First-principles data

Q: What does r²SCAN give for Cs2MnSe2 in Ibam, orthorhombic (with the lattice vectors of Cs2MnTe2)?
A: The largest atomic spin magnetic moment is 4.421 μ_B.

Task: estimate the PET-MAD-S 1.6 (machine-learned potential) result for Ga4AlAs5 in R3m, rhombohedral.
Answer: compression modulus 64 GPa

Task: estimate the r2SCAN+rVV10 result for ZrTi5N6 in C2/m, monoclinic.
Answer: volume per atom 9.9 Å^3/atom

Q: What does PET-OMat-S+D3(BJ) (machine-learned potential) give for CdCl2 in R-3m, rhombohedral (+4.5% (0001) biaxial strain)?
A: The energy relative to the unstrained structure is 18.59 meV atom⁻¹ and the average in-plane stress (tensile positive) is 2.535 GPa.

Task: estimate the PBE+U result for Rb4Co2O5 in C2/c, monoclinic.
Answer: ΔH_f -1.52 eV per atom

Q: What does LDA (VWN) give for TiNbAl6 in Cmmm, orthorhombic?
A: The DOS near E_F (about ±0.2 eV) is 0.325 states/eV per atom.

Q: What does MACE-MPA-0 (machine-learned potential) give for CoZnTe2 in R3m, rhombohedral (uniaxial strain ε = +3% along [1-100])?
A: The energy relative to the unstrained structure is 3.256 meV atom⁻¹ and the stress along the uniaxial loading direction (positive for tension) is 1.377 GPa.

Task: estimate the HSE06@PBE result for an isolated sheet of GeSb2Se2Te2.
Answer: calculated E_gap 1.03 eV

Task: estimate the PBE result for HfVTi2O8 in Cmm2, orthorhombic (remark: doubtful).
Answer: DOS near E_F (about ±0.4 eV) 0.281 states/eV per atom and spin polarisation of the electronic states near the Fermi level 92.98 %

Task: estimate the PBEsol result for AgZn2OH3 in P4/mmm, tetragonal.
Answer: DOS near E_F (about ±0.2 eV) 0.114 states/eV per atom

Task: estimate the PBEsol result for C3Si in P-4m2.
Answer: compression modulus 289 GPa

Q: What does PET-MAD-S 1.6 (machine-learned potential) give for a sheet of MoS2 (+1.2% biaxial strain in its plane)?
A: The energy relative to the unstrained structure is 4.498 meV atom⁻¹ and the average in-plane stress σ_2D (+ tensile, − compressive) is 1.969 N/m.

Task: estimate the GFN1-xTB (tight binding) result for Ge3Si11 in R3m, rhombohedral (uniaxial strain ε = +1% along [0001]).
Answer: calculated E_gap 0.42 eV

Q: What does LAK give for Ca3SbPO8 in R3m, rhombohedral?
A: The electron effective mass is 0.48 mₑ.

Q: What does HSE06 give for rock-salt SnTe (-1% (110) biaxial strain)?
A: The calculated E_gap is 0.00 eV.
When unstrained SnTe (Fm-3m) is measured, the band gap is 0.2 eV.

Q: What does PBEsol give for BaTiO2Te in I4mm, tetragonal?
A: The volume per atom is 18.6 Å^3/atom.

Q: What does PBEsol give for Mg2CdZn3Se6 in P3m1, trigonal (+0.5% (11-20) biaxial strain)?
A: The electron effective mass is 0.11 mₑ.

Q: What does r²SCAN give for D022 VAl3?
A: The volume per atom is 14.4 Å^3/atom.

Task: estimate the PBEsol result for rutile GeO2 (-2% (001) biaxial strain).
Answer: calculated E_gap 1.33 eV
Experiment gives unstrained GeO2 (rutile, P42/mnm) an optical gap of 5.35 eV (direct-allowed transition).

Task: estimate the PBE0@PBE result for SnGe7S2Se6 in Pm, monoclinic (-1.6% (001) biaxial strain).
Answer: calculated minimum vertical band gap 1.816 eV

Q: What does r²SCAN give for Si2CGe in P3m1, trigonal (uniaxial strain ε = -1.2% along [0001])?
A: The DOS near E_F (about ±0.2 eV) is 0.176 states/eV per atom, the mean carrier speed at the Fermi energy is 4.475 10⁵ m/s, the energy relative to the unstrained structure is 2.128 meV atom⁻¹ and the stress along the uniaxial loading direction (positive for tension) is -3.770 GPa.

Task: estimate the r2SCAN+rVV10 result for WSn2TaS8 in P3m1, trigonal (remark: doubtful: it includes the strain energy of another functional's geometry).
Answer: ΔH_f -0.61 eV per atom

Task: estimate the PET-OMAD-S (machine-learned potential) result for cubic SrTiO3 (+4.5% (001) biaxial strain).
Answer: energy relative to the unstrained structure 48.18 meV atom⁻¹ and average in-plane stress (tensile positive) 13.43 GPa

Task: estimate the PBE result for MoPt2Ni2Si4 in P3m1, trigonal.
Answer: volume per atom 15.3 Å^3/atom

Q: What does GW (G₀W₀@PBE) give for Mg2SSe in P4/mmm, tetragonal (uniaxial strain ε = +0.75% along [110])?
A: The calculated minimum vertical band gap is 3.543 eV.

Q: What does PBEsol give for Ti4Si3Ge in P2/m, monoclinic (-0.5% (001) biaxial strain)?
A: The DOS near E_F (about ±0.2 eV) is 0.542 states/eV per atom.

Q: What does PBE+D3(BJ) give for SnMoS2Se2 in P3m1, trigonal (+1.6% (0001) biaxial strain)?
A: The relative change in the (0001) interplanar spacing is -1.417 %.

Q: What does revPBE give for CuSn4 in I4/mmm, tetragonal?
A: The DOS near E_F (about ±0.2 eV) is 0.456 states/eV per atom.

Q: What does r²SCAN give for an isolated sheet of MoSnS4 (with the lattice vectors of VSnS4)?
A: The E_vac − E_F is 5.89 eV.

Q: What does PBE give for AlZrCN in P4/mmm, tetragonal (-0.75% (001) biaxial strain)?
A: The DOS near E_F (about ±0.2 eV) is 0.246 states/eV per atom, the energy relative to the unstrained structure is 2.017 meV atom⁻¹ and the average in-plane stress (tensile positive) is -3.809 GPa.

Task: estimate the PBEsol result for LiBiTiSnO6 in R3, rhombohedral.
Answer: hole eff. mass (directional harmonic avg.) 2.231 mₑ

Task: estimate the PBEsol result for SnPb2CGe2 in P3m1, trigonal.
Answer: calculated E_gap 0.00 eV